At the PET-OMat-S (machine-learned potential) level, SrHfSb2 (strontium hafnium antimonide) (R-3m, #166) shows a formation energy of -0.7 eV per atom. At the rVV10 level, a 2D slab of MnCoNiSe3 (manganese cobalt nickel selenide) (P2_1/m, #11) (1-layer slab) (remark: doubtful) shows a formation energy of -0.2 eV per atom. At the DFT (r2SCAN) level, the Fe-Co-Ni compound Fe2Co2Ni (R3m, #160) shows a formation energy of 0.0 eV per atom. According to PET-MAD-S 1.6 (machine-learned potential), a 2D slab of In8Te3Se3S2 has a formation energy of -0.6 eV per atom. According to MS-PBEl, the Ir-Rh-Pt-Al compound Ir3Rh3Pt2Al8 (Fmm2, #42) (remark: doubtful: it includes the strain energy of another functional's geometry) has a formation energy of -1.1 eV per atom. According to DFT (r2SCAN), Ba2Au4SiGeS4Se4 (P2, #3) has a formation energy of -0.9 eV per atom. According to DFT (r2SCAN), ZrTi3Mo4Ge4 (Pm) has a formation energy of -0.5 eV per atom. At the MACE-MPA-0 (machine-learned potential) level, Ba4BiI5 (barium bismuth iodide) (Immm, #71) shows a formation energy of -1.7 eV per atom. At the PET-OMat-S (machine-learned potential) level, TiCo2Si (Fm-3m) shows a formation energy of -0.7 eV per atom. In the lab, it shows a formation enthalpy of -245 kJ/mol, or -0.636 eV per atom (give or take 0.018, at 298 K, by direct synthesis calorimetry). At the DFT (LDA) level, Co2ZnSi (cobalt zinc silicide) (Fm-3m, #225) (remark: doubtful: it includes the strain energy of another functional's geometry) shows a formation energy of -0.4 eV per atom. At the rVV10 level, a sheet of Sb3AsS6 (Pmc21) (1 layer) shows a formation energy of -0.2 eV per atom. According to DFT (r2SCAN), the Mn-Cr-Co compound Mn7CrCo (Fmm2, #42) has a formation energy of 0.5 eV per atom.